Ag2ZnGeS4 (I-42m) | PBEsol (remark: without LO-TO splitting) | top zone-centre optical mode 367 cm^-1
MgAgCl$_{3}$ (P$\bar{3}$1m), biaxially strained by -1.2% in the (11$\bar{2}$0) plane | PBEsol (remark: without LO-TO splitting) | top zone-centre optical mode 303 cm^-1
CdO (R3m) | PBEsol (remark: without LO-TO splitting) | top zone-centre optical mode 448 cm^-1 [expt.: CdO (rocksalt, Fm-3m): highest zone-centre phonon 262 cm⁻¹ (infrared measurements)]
HfSe (I4$_{1}$md), at the lattice parameters of HfS | vdW-DF3-opt1 (remark: without LO-TO splitting) | top zone-centre optical mode 279 cm^-1
NbPt$_{2}$ (Immm) | PBEsol (remark: without LO-TO splitting) | top zone-centre optical mode 199 cm^-1
PtIrAl$_{2}$ (I$\bar{4}$m2) | SevenNet-l3i5 (machine-learned potential) (remark: without LO-TO splitting) | top zone-centre optical mode 295 cm^-1
La3CuGe3 (Imm2) | PBEsol (remark: without LO-TO splitting) | top zone-centre optical mode 246 cm^-1
Nb$_{3}$Ge$_{2}$Sn (P3m1) | PET-OMat-S (machine-learned potential) (remark: without LO-TO splitting) | top zone-centre optical mode 254 cm^-1
Cd$_{4}$SSe$_{2}$Te (Pmm2) | MACE-MPA-0 (machine-learned potential) (remark: without LO-TO splitting) | top zone-centre optical mode 238 cm^-1
Pd$_{3}$Cu$_{2}$Ge (Cmmm) | r2SCAN (remark: without LO-TO splitting) | top zone-centre optical mode 216 cm^-1
Ni8Ga (I4/mmm) | PBEsol (remark: without LO-TO splitting) | top zone-centre optical mode 276 cm^-1
rock-salt YN, [001] axis strained uniaxially by -1.5% | PET-OMAD-S (machine-learned potential) (remark: without LO-TO splitting) | top zone-centre optical mode 289 cm^-1